Simulation summary

TaS2 (space group Fmm2), started as Fmm2 | optB88-vdW | volume 20 Å³ per atom [experiment: TaS2 (P63/mmc): volume 19.18 Å³/atom (diffraction)]
Si9C7 (space group R3m), 0.5 GPa | r2SCAN+rVV10 | change in volume -0.448 %